MgHgS2 [No. 115] by GGA-PBEsol -> ΔEf -0.79 eV atom⁻¹
MgZnSSe [No. 156] by GGA-PBEsol (remark: without LO-TO splitting) -> highest optical phonon frequency at Γ 345 cm⁻¹
Zr2HfCN2 [No. 139] by r²SCAN -> C33 531.0 GPa, C44 164.2 GPa, intraband plasma frequency ωp (isotropic average) 6.788 eV, in-plane Drude plasma frequency 7.274 eV, free-carrier plasma energy in the c direction 5.693 eV, mean ρ0 × λ over crystal directions 10.19 10⁻¹⁶ Ω m²
TaHfC2 [P4/mmm] by GGA-PBEsol -> D_calc 13.84 g/cm^3, mean NN distance 2.254 Å, unit cell dimension a 3.195 Å, cell length c 4.509 Å, Hf-site bond length averaged over the 6 nearest neighbours 2.258 Å [measured: Ta0.5Hf0.5C (alloy, rock salt, Fm-3m): density = 13.6 g/cm³ (X-ray diffraction)]
Li3Au [No. 225], -3% strain applied along the [001] axis by r²SCAN -> V/N 15.3 Å3/atom [measured: unstrained Li3Au (Fm-3m): volume = 15.64 Å³/atom (diffraction)]
AlB2-type niobium diboride [No. 191] by r²SCAN -> V/N 9.2 Å3/atom
hawleyite (cadmium monosulfide), +2.4% equibiaxial strain in (001) by GGA-PBEsol (remark: without LO-TO splitting) -> highest optical phonon frequency at Γ 233 cm⁻¹ [measured: CdS (F-43m): highest zone-centre phonon = 246 cm⁻¹ (film, 4.1 nm, 100 K, in situ resonant Raman)]
MgCN2 [R-3m] by HSEsol -> theoretical minimum vertical band gap 5.753 eV